Calculated properties

With r2SCAN meta-GGA, we obtain for Sr2MgAg3 [Cm] a formation energy per atom of -0.23 eV per atom.

Calculations on PbIn2I2Cl2 [C2/m] with r2SCAN+rVV10 yield a formation energy per atom of -0.85 eV per atom.

With r2SCAN+U, we obtain for V2P5O16 [P2/c] a formation energy per atom of -2.46 eV per atom.

Calculations on Fe4Al3B2 [P4/mmm] with r2SCAN meta-GGA yield a formation energy per atom of -0.24 eV per atom.

Calculations on Cu3Al14Se24 [Cm] with r2SCAN meta-GGA yield a formation energy per atom of -0.83 eV per atom.

With r2SCAN meta-GGA, we obtain for YPd8Zn2 [C2/m] a formation energy per atom of -0.53 eV per atom.

Calculations on Ti3O5(SeO3) [P1] with r2SCAN meta-GGA yield a formation energy per atom of -2.59 eV per atom.

With r2SCAN meta-GGA, we obtain for KHf(CO3)(PO4) [P2_1] a formation energy per atom of -2.55 eV per atom.

Calculations on SrLa2Sb2 [P4/mbm] with r2SCAN+rVV10 yield a formation energy per atom of -1.23 eV per atom.

With r2SCAN meta-GGA, we obtain for TiWB4 [Immm] a formation energy per atom of -0.66 eV per atom.

Calculations on NpPO4 [P2_1/c] with r2SCAN+U yield a formation energy per atom of -3.19 eV per atom.

Calculations on CsNa2CuO2 [Pnnm] with r2SCAN meta-GGA yield a formation energy per atom of -1.21 eV per atom.

Calculations on Cs2RbZnF6 [Fm-3m] with r2SCAN meta-GGA yield a formation energy per atom of -2.63 eV per atom.

Calculations on FeNi2Pt3 [Cmmm] with r2SCAN meta-GGA yield a formation energy per atom of -0.23 eV per atom.

With r2SCAN meta-GGA, we obtain for Sr14Al8Ge3 [R-3] a formation energy per atom of -0.41 eV per atom.

Calculations on Cs5Br2Cl3 [C2/m] with r2SCAN+rVV10 yield a formation energy per atom of -2.15 eV per atom.

Calculations on Sr2PdBi2 [C2/m] with r2SCAN+rVV10 yield a formation energy per atom of -0.87 eV per atom.

Calculations on C35H24Cu2N2O14 [P-1] with r2SCAN+rVV10 yield a formation energy per atom of -0.35 eV per atom.

With r2SCAN+rVV10, we obtain for Rb2ZrTe3 [P21/c] a formation energy per atom of -1.22 eV per atom.

With r2SCAN meta-GGA, we obtain for Pt4Cu5Al [P-1] a formation energy per atom of -0.38 eV per atom.

Calculations on Ba4AgGa3 [Pmm2] with r2SCAN meta-GGA yield a formation energy per atom of -0.38 eV per atom.

Calculations on ScPt3 [P63/mmc] with r2SCAN meta-GGA yield a formation energy per atom of -1.08 eV per atom. Experimentally, ScPt3 (Pm-3m) has a formation enthalpy of -380 kJ/mol, or -0.98 eV/atom.

Calculations on C22H28CuN2O10 [P-1] with r2SCAN+rVV10 yield a formation energy per atom of -0.37 eV per atom.

With r2SCAN meta-GGA, we obtain for Mo2NiP3 [C2/m] a formation energy per atom of -0.58 eV per atom.